Computed values

Calculations on Mn14FeCo (space group P4/mmm, No. 123) with vdW-DF2 yield a calculated energy band gap of 0.00 eV.
With PBEsol, we obtain for Ga4TiO8 (space group C2/m) (at 6 GPa) a calculated energy band gap of 2.67 eV.
Calculations on InBiS (space group C2/m) with r2SCAN+rVV10 yield a calculated energy band gap of 0.76 eV.
Calculations on Ti2PdNi3Al2 (space group P3m1) (+2% uniaxial strain along [1-100]) with r²SCAN yield a calculated energy band gap of 0.00 eV.
Calculations on H4Hg2N2BrCl (space group Pmm2, No. 25) (-2.4% biaxial strain in the (001) plane) with DD-r2SCANH yield a calculated energy band gap of 4.52 eV.
Calculations on Ga6AlAs6Sb (space group R3m, No. 160) (+3% biaxial strain in the (11-20) plane) with r²SCAN yield a calculated energy band gap of 0.00 eV.
Calculations on AgGa2S3Cl (space group Cm) with DD-r2SCANH yield a calculated energy band gap of 3.14 eV.
Calculations on La3ScBiSb3 (space group Amm2, No. 38) with PBEsol yield a calculated energy band gap of 0.00 eV.
With SOGGA, we obtain for Sb6TeSe3 (space group Pm) (+2.4% biaxial strain in the (100) plane) a calculated energy band gap of 0.00 eV.
With PBEsol+SOC, we obtain for Ru5Rh3 (space group Im-3m, No. 229) a calculated energy band gap of 0.00 eV.
Calculations on C9H7P3 (space group P-1) (+2% biaxial strain in the (001) plane, other dimensions held) with DD-RSH-CAM yield a calculated energy band gap of 2.86 eV.
With HSE06, we obtain for Ti3Si5Ge (space group C2) a calculated energy band gap of 0.00 eV.
With SCAN0, we obtain for YCu2BiO2Se2 (space group Cmm2) a calculated energy band gap of 2.79 eV.
With HSE06, we obtain for Ba2LaBiO6 (space group R-3) a calculated energy band gap of 3.78 eV. When Ba2LaBiO6 (monoclinic double perovskite, C2/m) is measured, the optical gap is 1.77 eV (powder, diffuse reflectance).
With GW (G0W0 from PBEsol), we obtain for Ga2TeSe (space group P63mc, No. 186) a calculated energy band gap of 1.05 eV. Experimentally, GaTe0.5Se0.5 (alloy, monoclinic, C2/m) has a band gap of 1.8 eV (nanostructure, photoluminescence).
With vdW-DF2, we obtain for TlGeTe3 (space group P-31m) a calculated energy band gap of 0.00 eV.
Calculations on InAlS3 (space group R3c, No. 161) (+1% biaxial strain in the (0001) plane) with HSE06@PBE yield a calculated energy band gap of 2.51 eV.
Calculations on 2H-VTe2 (space group P63/mmc, No. 194) (on the lattice of TaTe2) with r2SCAN+D3(BJ) yield a calculated energy band gap of 0.00 eV.
With HSE06+D3, we obtain for α-CF4 (at 4 GPa) (remark: doubtful: the pseudopotential, basis or grid may have caused an error) a calculated energy band gap of 12.58 eV.
With HSE06+D3, we obtain for C2H4N2O2 (space group P21/c, No. 14) (at 3 GPa) a calculated energy band gap of 4.79 eV.
With r²SCAN, we obtain for NbSn2Te3SSe2 (space group Cm, No. 8) a calculated energy band gap of 0.00 eV.
Calculations on CrIrZn4 (space group C2/m) with HSE06 (remark: not the ground state) yield a calculated energy band gap of 0.00 eV.
With HSE06, we obtain for CsPbInCl6 (space group P312) (+0.75% biaxial strain in the (0001) plane) a calculated energy band gap of 4.63 eV.
With DD-RSH-CAM, we obtain for C5H7N3O3 (space group P21/c, No. 14) a calculated energy band gap of 5.09 eV.
Calculations on AlSn2NbO6 (space group Amm2, No. 38) with r²SCAN yield a calculated energy band gap of 1.76 eV.
Calculations on CdHgSeTe (space group Pmm2, No. 25) (+1% biaxial strain in the (010) plane) with HSE06 yield a calculated energy band gap of 0.40 eV.
Calculations on Ta2O5 (space group Pbam) (+2% uniaxial strain along [100]) with WC yield a calculated energy band gap of 3.01 eV. Experiment gives unstrained Ta2O5 (phase not stated) a band gap of 3.9 eV.
Calculations on Mg2MnSe3 (space group Imm2, No. 44) (spins up-up-down) with HSE06 yield a calculated energy band gap of 3.19 eV.
With HSE12s, we obtain for HfFe2Pd9 (space group P4/mmm, No. 123) a calculated energy band gap of 0.00 eV.
With GW (G0W0 from PBE), we obtain for Ga2Al3N5 (space group C2/m) a calculated energy band gap of 3.86 eV. When Ga2Al3N5 (alloy, P63mc) is measured, the band gap is 5.0 eV (film, 10 K, band-edge photoluminescence peak).
With SOGGA, we obtain for La2CuP2O (space group C2/m) a calculated energy band gap of 0.00 eV.
Calculations on MgSn3PbSe5 (space group Cm, No. 8) with r²SCAN yield a calculated energy band gap of 0.29 eV.